Calculations on Sn₂GaMn₆Si₃ in Cmmm (under 8 GPa pressure) with DFT-LDA yield a magnetic moment per atom of 0.05 μB/atom.
Calculations on ordered SnPbSTe₀.₅Se₀.₅ in Pm with DD-r2SCANH yield a calculated VBM–CBM gap of 1.11 eV.
Calculations on AgNaO₂ in C2/c with HSE yield an average of the 6 shortest interatomic distances from the Na site of 2.492 angstrom.
Calculations on 1T-SnSe2 in P-3m1 with PET-MAD-S 1.6+D3(BJ) (machine-learned potential) yield a volume of 26.1 Å³/atom. When SnSe2 (P-3m1) is measured, the volume is 25.73 Å³/atom (diffraction).